Ca$_{3}$Fe$_{2}$PbO$_{9}$ (space group P$\bar{3}$m1), at the lattice parameters of Ba$_{3}$Fe$_{2}$PbO$_{9}$ by DFT (PBEsol) => theoretical band gap 0.00 eV
Zn3Pb3Se5Te (space group P3m1) by r²SCAN0 => theoretical smallest direct gap 2.444 eV
MgPtRhIn (space group F$\bar{4}$3m) by HSE06 hybrid DFT => density of states within about 0.2 eV of the Fermi level 0.433 states/eV per atom, mean Fermi velocity 5.556 10⁵ m/s
Ti$_{2}$Ru$_{3}$ (space group I4/mmm) by HSE06 hybrid DFT => density of states within about 0.2 eV of the Fermi level 0.417 states/eV per atom
VF$_{2}$Cl$_{2}$ (space group P2/c), at 6 GPa by r²SCAN+D3(BJ) => largest spin moment on one atom 0.905 μB
Na$_{4}$H$_{2}$ClBr (space group P2/m), at 6 GPa by PET-OMAD-S (machine-learned potential) => volume 16.2 Å³ per atom
TiCo$_{4}$Ga (space group F$\bar{4}$3m) by DFT (PBEsol) => elastic constant C44 85.19 GPa, largest spin moment on one atom 0.551 μB, Poisson's ratio (Hill average) 0.312, longitudinal speed of sound in a polycrystal 5.770 km/s, transverse speed of sound in a polycrystal 3.013 km/s, elastic Debye temperature 443.6 K
BaRa2PbF8 (space group P4/mmm) by r2SCAN meta-GGA => formation energy -3.71 eV per atom
ScAuGe (space group F$\bar{4}$3m), under uniaxial strain of +0.8% in the [111] direction by r²SCANh => theoretical band gap 0.66 eV
Ca$_{2}$Pd$_{2}$CoNiP$_{4}$ (space group C222) by r²SCAN+rVV10 => density of states within about 0.4 eV of the Fermi level 0.441 states/eV per atom, spin polarisation near the Fermi level -16.95 %, largest spin moment on one atom 1.370 μB, energy of mixing from CaPdNiP2 and CaPdCoP2 in the I-4m2 structure 4.438 meV/atom
BaC$_{2}$N$_{2}$Se$_{2}$ (space group C2/c) by DFT (PBEsol) => mean electronic relative permittivity 3.756, long-wavelength refractive index (mean over directions) 1.938
SnCl$_{2}$ (space group C2/m), +1.2% biaxial strain parallel to (100) by HSE06 hybrid DFT => theoretical smallest direct gap 3.231 eV; vs expt.: unstrained SnCl2 (Pnma): band gap 3.9 eV (300 K, diffuse reflectance)
TiNbCN (space group Pmm2) by HSE06 hybrid DFT => theoretical band gap 0.00 eV
Mg$_{2}$BeZnSe$_{4}$ (space group I$\bar{4}$2m) by DFT (PBEsol) => lowest optical phonon at the zone centre (negative if imaginary) 76.61 cm⁻¹, mean electronic relative permittivity 5.760, long-wavelength refractive index (mean over directions) 2.400, birefringence (extraordinary less ordinary index) -0.046
LiTlCl$_{2}$ (space group Cmcm) by HSE06 hybrid DFT => theoretical smallest direct gap 4.677 eV, hole mass (harmonic mean over directions) 1.045 m_e, shear modulus (Hill average) 7.68 GPa, Young's modulus (Hill average) 20.54 GPa, Poisson's ratio (Hill average) 0.338, longitudinal speed of sound in a polycrystal 2.658 km/s
Sc$_{2}$CoAg (space group P4/mmm), at 6 GPa by DFT (PBEsol) => density of states within about 0.2 eV of the Fermi level 0.721 states/eV per atom, mean Fermi velocity 3.972 10⁵ m/s, spin polarisation near the Fermi level 1.20 %, largest spin moment on one atom 0.438 μB
double perovskite Ba$_{2}$MgTeO$_{6}$ by DFT-LDA => electron effective mass 0.34 electron masses
CrAs$_{2}$ (space group P$\bar{6}$m2) by PET-OMat-S+D3(BJ) (machine-learned potential) => lowest optical phonon at the zone centre (negative if imaginary) 167.4 cm⁻¹
ordered Si$_{0.25}$Ge$_{0.75}$C (space group P$\bar{4}$3m) by RPA@r²SCAN => formation energy 0.11 eV per atom
ordered GaP$_{0.2}$As$_{0.8}$ (space group I$\bar{4}$m2), -1.6% biaxial strain parallel to (001) by PET-MAD-S 1.6 (machine-learned potential) => volume 21.9 Å³ per atom
CaCd2Zn2S5 (space group R3m) by DFT-LDA => theoretical band gap 1.16 eV
Co$_{3}$Si (space group Fm$\bar{3}$m) by DFT-LDA => magnetic moment 0.86 μB per atom
ZnO2 (space group Pa-3), +2% biaxial strain in the (001) plane by r2SCAN meta-GGA => lowest optical phonon at the zone centre (negative if imaginary) 125.1 cm⁻¹
Ag$_{2}$Si (space group R$\bar{3}$m) by AM05 => volume 16.7 Å³ per atom